VSe2 (R3m)
functional: r²SCAN+D3(BJ)
unit cell dimension a: 3.363 Å
unit-cell edge length c: 37.32 Å
density: 5.693 g/cm3
nearest-neighbor distance averaged over all atoms: 2.489 Å
average nearest-neighbor distance around V (CN = 6): 2.490 Å

TaRh (Pmma)
functional: r2SCAN
unit cell dimension a: 4.599 Å
b-axis length: 2.818 Å
unit-cell edge length c: 4.852 Å
density: 14.99 g/cm3
nearest-neighbor distance averaged over all atoms: 2.743 Å
average nearest-neighbor distance around Rh (CN = 12): 2.813 Å

NbS2H, sheet, two layers, parallel, S over S
functional: HSE06+D3
unit cell dimension a: 3.297 Å
separation of the outermost nuclei along the surface normal: 10.12 Å
center-to-center interlayer distance: 6.877 Å

α-MoB2
functional: r2SCAN
unit cell dimension a: 3.019 Å
unit-cell edge length c: 3.329 Å
density: 7.431 g/cm3
nearest-neighbor distance averaged over all atoms: 1.965 Å
average nearest-neighbor distance around Mo (CN = 12): 2.410 Å
lab value: a = 3, c = 3.1 Å (hexagonal), density 7.8 g/cm³ (hexagonal)

Ta2WAl (P4/mmm)
functional: r2SCAN
unit cell dimension a: 3.338 Å
unit-cell edge length c: 6.036 Å
density: 14.14 g/cm3
nearest-neighbor distance averaged over all atoms: 2.797 Å
average nearest-neighbor distance around Ta (CN = 14): 2.986 Å

Nb2Fe (I4/mmm)
functional: PBEsol
unit cell dimension a: 3.103 Å
unit-cell edge length c: 9.469 Å
density: 8.803 g/cm3
nearest-neighbor distance averaged over all atoms: 2.647 Å
average nearest-neighbor distance around Nb (CN = 14): 2.893 Å

LiYCu2P2 (P-3m1)
functional: r2SCAN
unit cell dimension a: 3.963 Å
unit-cell edge length c: 6.600 Å
density: 5.270 g/cm3
nearest-neighbor distance averaged over all atoms: 2.457 Å
average nearest-neighbor distance around Y (CN = 14): 3.059 Å

CuScS2 (I-42d)
functional: HSE06
unit cell dimension a: 5.452 Å
unit-cell edge length c: 11.45 Å
density: 3.370 g/cm3
nearest-neighbor distance averaged over all atoms: 2.378 Å
average nearest-neighbor distance around Cu (CN = 4): 2.354 Å

FeCl2, isolated sheet, bilayer, 0° twist, Cl over deeper-lying Cl
functional: r²SCAN+rVV10
unit cell dimension a: 3.496 Å
nearest-neighbor distance averaged over all atoms: 2.451 Å
separation of the outermost nuclei along the surface normal: 8.643 Å
center-to-center interlayer distance: 5.860 Å

HfBiTe, sheet, two layers, parallel, Te over Hf
functional: r²SCAN+D3(BJ)
unit cell dimension a: 3.744 Å
nearest-neighbor distance averaged over all atoms: 2.906 Å
separation of the outermost nuclei along the surface normal: 11.53 Å
center-to-center interlayer distance: 7.525 Å

AgCu2 (Cmcm)
functional: PBEsol
unit cell dimension a: 8.352 Å
b-axis length: 4.429 Å
unit-cell edge length c: 4.279 Å
density: 9.860 g/cm3
nearest-neighbor distance averaged over all atoms: 2.543 Å
average nearest-neighbor distance around Ag (CN = 12): 2.688 Å

Zn2SSe (I-42d)
functional: HSE06
unit cell dimension a: 5.563 Å
unit-cell edge length c: 11.12 Å
density: 4.668 g/cm3
nearest-neighbor distance averaged over all atoms: 2.384 Å
average nearest-neighbor distance around Se (CN = 4): 2.461 Å

HfRh2P2 (P-3m1)
functional: r2SCAN
unit cell dimension a: 3.846 Å
unit-cell edge length c: 6.040 Å
density: 9.576 g/cm3
nearest-neighbor distance averaged over all atoms: 2.380 Å
average nearest-neighbor distance around P (CN = 7): 2.482 Å

low cristobalite (SiO2)
functional: HSE06
unit cell dimension a: 5.075 Å
unit-cell edge length c: 7.096 Å
density: 2.184 g/cm3
nearest-neighbor distance averaged over all atoms: 1.608 Å
average nearest-neighbor distance around Si (CN = 4): 1.609 Å
lab value: a = 4.972, c = 6.922 Å (α-cristobalite), density 2.3 g/cm³ (low cristobalite, 296 K)

YRu3Ni2 (P6/mmm)
functional: PBEsol
unit cell dimension a: 5.025 Å
unit-cell edge length c: 4.111 Å
density: 9.409 g/cm3
nearest-neighbor distance averaged over all atoms: 2.579 Å
average nearest-neighbor distance around Ru (CN = 8): 2.514 Å

A15 V3Ir (Pm-3n)
functional: PBEsol
unit cell dimension a: 4.728 Å
density: 10.84 g/cm3
nearest-neighbor distance averaged over all atoms: 2.434 Å
average nearest-neighbor distance around Ir (CN = 12): 2.643 Å
lab value: a = 4.79 Å (A15)

Sc2Se3, sheet, two layers, turned 180°, Se over a deeper Se
functional: HSE06+D3
unit cell dimension a: 3.859 Å
nearest-neighbor distance averaged over all atoms: 2.646 Å
separation of the outermost nuclei along the surface normal: 15.76 Å
center-to-center interlayer distance: 9.537 Å

LaBr2I (P21/m)
functional: HSE06
unit cell dimension a: 8.015 Å
b-axis length: 4.566 Å
unit-cell edge length c: 8.380 Å
density: 5.161 g/cm3
nearest-neighbor distance averaged over all atoms: 3.148 Å
lattice parameter β (conventional cell): 116.7 degrees

VPd2 (Immm)
functional: PBEsol
unit cell dimension a: 2.703 Å
b-axis length: 3.758 Å
unit-cell edge length c: 8.201 Å
density: 10.52 g/cm3
nearest-neighbor distance averaged over all atoms: 2.664 Å
average nearest-neighbor distance around Pd (CN = 12): 2.701 Å
lab value: a = 2.75, b = 3.751, c = 8.25 Å (diffraction, on the paper's own axes)

InAl2GaP2Sb2 (P1)
functional: HSE06
unit cell dimension a: 5.905 Å
b-axis length: 5.916 Å
unit-cell edge length c: 7.176 Å
density: 4.407 g/cm3
nearest-neighbor distance averaged over all atoms: 2.474 Å
average nearest-neighbor distance around P (CN = 4): 2.436 Å

1T-PtSe2
functional: r²SCAN+D3(BJ)
unit cell dimension a: 3.732 Å
density: 9.325 g/cm3
nearest-neighbor distance averaged over all atoms: 2.514 Å
average nearest-neighbor distance around Pt (CN = 6): 2.514 Å
lab value: a = 3.728, c = 5.081 Å (Cd(OH)2 type, 293 K, X-ray powder diffraction), density 9.53 g/cm³

YCo2Si (Cmcm)
functional: PBEsol
unit cell dimension a: 3.866 Å
b-axis length: 16.27 Å
unit-cell edge length c: 3.789 Å
density: 6.548 g/cm3
nearest-neighbor distance averaged over all atoms: 2.403 Å
average nearest-neighbor distance around Si (CN = 5): 2.268 Å

Sc3AsS2 (Immm)
functional: r2SCAN
unit cell dimension a: 3.757 Å
b-axis length: 5.317 Å
unit-cell edge length c: 11.25 Å
density: 4.046 g/cm3
nearest-neighbor distance averaged over all atoms: 2.647 Å
average nearest-neighbor distance around As (CN = 6): 2.665 Å

Mg2C3 (C2/m)
functional: r2SCAN
unit cell dimension a: 4.763 Å
b-axis length: 4.670 Å
unit-cell edge length c: 5.006 Å
density: 2.604 g/cm3
nearest-neighbor distance averaged over all atoms: 1.687 Å
lattice parameter β (conventional cell): 104.2 degrees
lab value: a = 4.831, b = 4.7 Å (synchrotron powder X-ray diffraction, on the paper's own axes), density 2.58 g/cm³ (β, monoclinic)